Computed values

Task: estimate the r2SCAN+D3 result for monoclinic SmPO₄ (P2₁/c).
Answer: formation enthalpy -3.3 eV/atom
Measurements on it find a formation enthalpy of -3.396 eV/atom (monazite, powder, 298.15 K, high temperature drop solution calorimetry).

Task: estimate the RPBE result for cubic Laves phase HoIr₂.
Answer: cell parameter a 7.602 Å
When HoIr2 (Fd-3m) is measured, a = 7.49 Å (diffraction).

Task: estimate the r2SCAN+D3 result for rock-salt NaBr (Fm-3m).
Answer: formation enthalpy -1.8 eV/atom
In experiments on NaBr (Fm-3m), the formation enthalpy is -361 kJ/mol (compiled standard enthalpy).

Q: What does r2SCAN0 give for orthorhombic CsCuZrS₃ (Cmcm)?
A: The volume per atom is 24 Å3/atom.

Task: estimate the B3LYP result for Dy₃Ga₅O₁₂ garnet.
Answer: cell parameter a 12.385 Å
In the lab, it shows a = 12.307 Å (garnet, 298 K).

Q: What does revPBE give for Sr2Co2O5 (Ima2)?
A: The spin contribution to the Co magnetic moment is 2.45 μB and the spin contribution to the O magnetic moment is 0.33 μB.
In experiments on Sr2Co2O5 (Ima2), the ordered moment is 3.12 μB (for Co, give or take 0.13, the larger of two, on the octahedral site, at 10 K, by neutron diffraction, on a powder).

Q: What does DFT (LDA) give for hexagonal W₅B₂₁ (P6₃/m) (remark: in the model cell's axes, which needn't be the real crystal's)?
A: The elastic stiffness constant C11 is 649 GPa, the elastic stiffness constant C12 is 121 GPa, the elastic stiffness constant C13 is 161 GPa, the elastic stiffness constant C33 is 573 GPa, the elastic stiffness constant C44 is 279 GPa and the elastic stiffness constant C66 is 264 GPa.

Q: What does optB88-vdW give for CeRhIn5 (P4/mmm)?
A: The orientation-averaged shear modulus G is 38.7 GPa, the isotropic Young's modulus is 97.9 GPa, the polycrystalline Poisson's ratio ν is 0.263, the elastic stiffness constant C11 is 125 GPa, the elastic stiffness constant C12 is 34.5 GPa and the elastic stiffness constant C13 is 46.4 GPa.
When it is measured, the C11 is 146.7 GPa (tetragonal HoCoGa5 type, single crystal, 300 K, resonant ultrasound spectroscopy), the C12 is 45.8 GPa (tetragonal HoCoGa5 type, single crystal, 300 K, resonant ultrasound spectroscopy) and the C13 is 54 GPa (tetragonal HoCoGa5 type, single crystal, 300 K, resonant ultrasound spectroscopy).

Task: estimate the vdW-DF3-opt2 result for AlB2-type UB₂.
Answer: spin contribution to the U magnetic moment 0.00 μB

Q: What does r2SCAN+rVV10 give for monoclinic CrP₄ (C2/c)?
A: The longitudinal velocity of sound is 7.33 km/s, the transverse sound velocity is 4.58 km/s and the Θ_D is 578 K.

Q: What does PBE0 give for rocksalt MnO?
A: The calculated energy gap is 3.6 eV.
When it is measured, the band gap is 3.6 eV (manganosite).

Task: estimate the r2SCAN+D4 result for srebrodolskite (Ca₂Fe₂O₅).
Answer: spin contribution to the Fe magnetic moment 3.74 μB
Experimentally, it has an ordered moment of 4.5 μB (for Fe, 4.2 K).